Calculated properties

- SrZnSn2 [P21/m], (010) surface, 13.5 Å film: HSE06 calculated band gap 0.00 eV
- Ga7AlSb8 [Amm2, orthorhombic], Zn incorporated on the Ga sublattice (Zn_Ga) (site 3 of 4), 1 in 14: r2SCAN lattice constant a 8.726 Å, lattice constant b 8.696 Å, lattice constant c 12.16 Å, mean distance from the doped site to its 4 nearest neighbours 2.615 Å, change in volume per atom -0.373 %
- rock salt CaO, Pt incorporated on the Ca sublattice (Pt_Ca), 1 in 16: revM11 calculated widest gap near the Fermi level 8.278 eV, calculated gap between filled and empty levels 8.278 eV, net spin moment of the cell 2 μB, largest spin moment on one atom 1.437 μB [experiment: undoped CaO (rocksalt, Fm-3m): band gap = 6.9 eV]
- Sc2Te3 [C2/m, monoclinic], (010) facet, 18.2 Å film: PBEsol ionization potential 4.72 eV
- Mg2Cu [Fddd, orthorhombic]: PBEsol density of states within about 0.4 eV of the Fermi level 0.329 states/eV per atom
- ZrCo2Ni4 [I4/mmm, tetragonal], (101) facet, 3.7 Å film: HISS (remark: doubtful: it includes the strain energy of another functional's geometry) surface energy 1.66 J/m²
- LaRh2NiGa4 [R-3m, rhombohedral], neutral La vacancy defect (v_La), 32-atom cell, from the pure elements: r2SCAN (remark: doubtful) defect formation energy 3.76 eV
- Cd2HgTe3 [Cc, monoclinic], (010) facet, 20.7 Å film: HSE06 surface energy 0.18 J/m²
- ZrCr6Ge6 [P6/mmm, hexagonal]: r2SCAN energy of formation -0.06 eV per atom
- In2Ga3P5 [I-4m2, tetragonal], (100) facet, 5.9 Å film: r2SCAN ionization potential 5.37 eV
- MgZnO2 [Pmc21, orthorhombic], neutral Mg vacancy defect (v_Mg) (site 1 of 2), 32-atom cell: r2SCAN mean outward shift of the defect site's first shell of neighbours 0.222 Å, largest shift of a host atom 0.317 Å
- Ti5Ru6Sb [Immm, orthorhombic]: SevenNet-l3i5 (machine-learned potential) energy of formation -0.70 eV per atom
- PtSi3As2 [P1, triclinic], Pd incorporated on the Pt sublattice (Pd_Pt) (site 2 of 2), 1 in 6: HSE06 (remark: doubtful: it includes the strain energy of another functional's geometry) substitution energy 0.98 eV
- GeS2 [Fdd2, orthorhombic], C incorporated on the Ge sublattice (C_Ge) (site 2 of 2), 1 in 12: PBEsol substitution energy 2.68 eV
- LaScRhSi2 [I-4m2, tetragonal], (100) facet, 6.2 Å film: r2SCAN work function 3.61 eV
- TiPdGe [P31m, trigonal], vanadium incorporated on the Ti sublattice, 1 in 9: r2SCAN substitution energy 1.29 eV
- Au2Ag3 [R-3m, rhombohedral], (0001) facet, 11.8 Å film: SCAN+rVV10 work function 4.70 eV
- La5Ge2Te [Fmmm], neutral Ge vacancy (site 1 of 2), 32-atom cell, from the pure elements: r2SCAN defect formation energy 2.73 eV
- MoAl4 [I4/m, tetragonal], (100) facet, 9.8 Å film: HSE06 density of states within about 0.2 eV of the Fermi level 0.280 states/eV per atom
- Cu5In [Cmmm, orthorhombic], Ni incorporated on the Cu sublattice (Ni_Cu) (site 1 of 3), 1 in 30: LDA density of states within about 0.4 eV of the Fermi level 0.315 states/eV per atom
- SrPdAu4 [P-6m2], neutral Pd-on-Au antisite (8-fold site), 36-atom cell, from the pure elements: PET-OMat-S (machine-learned potential) defect formation energy -0.17 eV
- La4BiAs2Se [P2/m, monoclinic], Sb incorporated on the Bi sublattice (Sb_Bi), 1 in 4: PBEsol substitution energy -0.50 eV
- MnPt2Cu6 [C2/m, monoclinic], (100) facet, 10.5 Å film: LDA (remark: not the ground state) net moment 0.42 μB per atom
- Zr2I5Cl [Amm2, orthorhombic]: r2SCAN+rVV10 energy of formation -1.53 eV per atom
- BaLaSi2 [P21/m, monoclinic], Lu incorporated on the Ba sublattice (Lu_Ba), 1 in 8: r2SCAN substitution energy 0.60 eV
- Ir2Ni3 [R-3m, rhombohedral], (10-11) facet, 9.1 Å film: PBEsol density of states within about 0.2 eV of the Fermi level 1.744 states/eV per atom, spin polarisation near the Fermi level -19.64 %, largest spin moment on one atom 0.558 μB
- Y2LuScO6 [P-6m2], Cl substituting for O (next to 3 Lu), 1 in 18: r2SCANh calculated gap between filled and empty levels 0.000 eV
- chalcopyrite CuGaSe2, W incorporated on the Ga sublattice (W_Ga), 1 in 8: HSE06 calculated widest gap near the Fermi level 0.606 eV, calculated gap between filled and empty levels 0.606 eV, net spin moment of the cell 1 μB, largest spin moment on one atom 0.734 μB [experiment: undoped CuGaSe2 (I-42d): band gap = 1.7 eV (experimental value quoted from Samanta)]
- PdAg2GaF6 [P-1]: r2SCAN density of states within about 0.2 eV of the Fermi level 0.474 states/eV per atom
- Mg3La4 [Cmmm, orthorhombic], neutral Mg vacancy defect (v_Mg) (site 2 of 2), 28-atom cell, Mg-rich: MACE-MPA-0 (machine-learned potential) defect formation energy 1.06 eV
- PuOsB4 [Cmmm, orthorhombic], Co incorporated on the Os sublattice (Co_Os), 1 in 4: r2SCAN (remark: not the ground state) density of states within about 0.4 eV of the Fermi level 0.425 states/eV per atom, spin polarisation near the Fermi level 53.66 %, net spin moment of the cell 20.11 μB, largest spin moment on one atom 4.292 μB
- ScHfZr2N4 [P2/m, monoclinic], neutral C interstitial (C_i), 32-atom cell, from the pure elements: r2SCAN defect formation energy 4.39 eV